MnCrI4 [P2/c]; r2SCAN+U; volume 35.9 Å^3/atom
LiRhS2 [P-3m1]; r2SCAN meta-GGA; volume 15.8 Å^3/atom
U₃Pt₂AuGa₃ [P-62m]; r2SCAN meta-GGA; max. atomic moment 2.28 μB; saturation magnetisation μ_0M_s 0.49 T; absolute DOS spin polarization at EF 53 %; ferromagnetic stabilization energy relative to the lowest competing magnetic order 16 meV per magnetic atom
RbMnO₄ [I4₁/a], start: HSE06; derived from G0W0 from HSE06; band gap increase from HSE06 to G0W0 1.96 eV
TiSb₂O₆ [P3]; r2SCAN+D4; magnetization M 0.00 μ_B/atom
Mn2Co2RhSb [P4mm]; r2SCAN meta-GGA; theoretical E_gap 0.00 eV
CsRbBr₂ [P4/mmm]; an optimally tuned hybrid with spin-orbit coupling; theoretical E_gap 7.41 eV
K₃B₆O₁₀Br [R3m]; r2SCAN meta-GGA; volume 13.1 Å^3/atom [expt.: volume 13.08 Å³/atom (293 K, diffraction)]
KPbAs [P6₃/mmc]; r2SCAN meta-GGA; density ρ 6.23 g cm⁻³; energy relative to the most stable decomposition products 171 meV per atom; cohesion energy 2.48 eV atom⁻¹
CuNi₂O₄ [P-1]; r2SCAN meta-GGA; max. atomic moment 1.52 μB; saturation magnetisation μ_0M_s 0.00 T; absolute DOS spin polarization at EF 0.0 %
PtBe [Pnma]; r2SCAN meta-GGA; volume 12.0 Å^3/atom
Y₂CuSe₃Br [P3m1]; r2SCAN+rVV10; volume 25.9 Å^3/atom
InSbSe₃ [Pnma]; r2SCAN+rVV10; formation energy -0.49 eV atom⁻¹
vacancy-ordered double perovskite Cs₂ZrCl₆; G0W0 from r2SCAN, before the exciton; theoretical Eg (G0W0, no excitonic correction) 6.50 eV
Lu2MnO4 [Fd-3m]; r2SCAN meta-GGA; max. atomic moment 4.14 μB; saturation magnetisation μ_0M_s 0.00 T; ferromagnetic stabilization energy relative to the lowest competing magnetic order -5 meV per magnetic atom
Cm₂Mn₂Ga [Immm]; r2SCAN meta-GGA; max. atomic moment 7.06 μB; saturation magnetisation μ_0M_s 0.00 T; absolute DOS spin polarization at EF 0.0 %; ferromagnetic stabilization energy relative to the lowest competing magnetic order -220 meV per magnetic atom